Compound  Space group  System  observed  Method  Result
NaIr4GaAl2Ge  P4/nmm  -  -  r2SCAN+rVV10  net spin moment 0.00 μ_B/atom
Na  Im-3m  (1 1 0) slab  Na (Im-3m): work function 2.75 eV (very pure sample)  DFT-r2SCAN  electron work function 2.85 eV
Ba2AuN  R-3m  -  -  DFT-r2SCAN  ρ 7.15 g/cm3; E_coh 3.75 eV per atom
wolframite-type NiMoO4  -  -  -  r2SCAN+U  average volume per atom 10.6 Å³ per atom
SmTiO2N  Pmn21  -  -  DFT-r2SCAN  average volume per atom 11.8 Å³ per atom
TaNi4Pb intermetallic  F-43m  -  -  DFT-r2SCAN  net spin moment 0.19 μ_B/atom
Mg3Zn3PdO8  R-3m  -  -  DFT-r2SCAN  net spin moment 0.00 μ_B/atom
Lu5Co6Ni5 intermetallic  Imm2  -  -  DFT-r2SCAN  G 38 GPa; Young's modulus 103 GPa
ZnV7O17 (zinc vanadium oxide)  C2/m  -  -  r2SCAN+U  ρ 3.19 g/cm3
Cr2Mo3O12 (chromium molybdenum oxide)  Pbcn  -  -  DFT-r2SCAN  net spin moment 0.00 μ_B/atom
Si  P-31m  -  Si (Fd-3m): volume 20.02 Å³/atom (diffraction)  DFT-r2SCAN  average volume per atom 21.3 Å³ per atom
Sr3Y4O9  C2/m  -  -  DFT-HSE06  net spin moment 0.00 μ_B/atom
rock-salt SrO  Fm-3m  -  electron mass 0.77 m_e (polaron, Hall mobility)  DFT-r2SCAN  electron band mass 0.52 mₑ
Rb2PdTe2 (rubidium palladium telluride)  Immm  interstitial H atom  -  r2SCAN+rVV10, against HSE06's band edges  donor ionization energy 0.56 eV; acceptor energy level E_A measured from the top of the valence band 0.69 eV; energy separation between the deepest defect level and the nearest band edge 0.54 eV; formation energy of interstitial H⁺ with the Fermi level at the valence band maximum 1.20 eV
Sm2TaC2N  P-3m1  (10-10) slab  -  DFT-r2SCAN  electron work function 2.42 eV
TiCoSi (titanium cobalt silicide)  Pnma  -  -  DFT-r2SCAN  average volume per atom 12.9 Å³ per atom
Hf6N5 (hafnium nitride)  C2/m  -  -  DFT-r2SCAN  G 136 GPa; Young's modulus 344 GPa
BiSbSe3  R3m  -  -  r2SCAN+rVV10  formation energy per atom -0.35 eV per atom
Cu11Mg2BeInSn5Te20  I-4  -  -  r2SCAN+rVV10  calculated band gap 0.00 eV
Ti2NbAl3 intermetallic  Cmmm  (0 1 0) slab  -  DFT-r2SCAN  electron work function 4.03 eV
YHf6N9 (yttrium hafnium nitride)  R-3  -  -  r2SCANh  calculated band gap 2.61 eV
CaSi4O9  C2/m  -  -  DFT-r2SCAN  average volume per atom 13.0 Å³ per atom
MnFe4Co6Si (manganese iron cobalt silicide)  Immm  -  -  a learned potential, quasi-harmonic to first order, on a structure that the potential relaxed and DFT didn't  coefficient of linear thermal expansion parallel to c at 300 K (machine learning force field) 9.1 ppm/K
VAgAl intermetallic  P4/nmm  -  -  DFT-r2SCAN  average volume per atom 15.1 Å³ per atom
La3NTe  Cmcm  -  -  DFT-PBEsol  ρ 7.26 g/cm3; decomposition energy (negative if stable) 31 meV/atom; DOS at the Fermi level 0.98 per eV per atom
ThAsS  P4/nmm  -  -  DFT-r2SCAN  bulk modulus B 103 GPa
SnGe4Si3  I-42m  -  -  r2SCAN+rVV10  average volume per atom 22.7 Å³ per atom
Cu2Mn4TeSe6S  R-3m  -  -  DFT-r2SCAN  formation energy per atom -0.61 eV per atom
Ti3N4 (titanium nitride)  Pm-3m  -  Ti3N4 (I-43d): bulk modulus 290 GPa (X-ray P-V equation of state in a diamond anvil cell)  r2SCAN+rVV10  bulk modulus B 273 GPa
K2Os2O9  P-1  -  -  DFT-r2SCAN  ρ 4.92 g/cm3; decomposition energy (negative if stable) -11 meV/atom; E_coh 4.64 eV per atom
NiAs-type NiBi  P63/mmc  (10-11) surface, no spin  -  DFT-r2SCAN  surface energy 0.83 J m⁻²
Be2SiS2Br4  Ibam  -  -  DFT-HSE06  calculated E_g (direct) 4.96 eV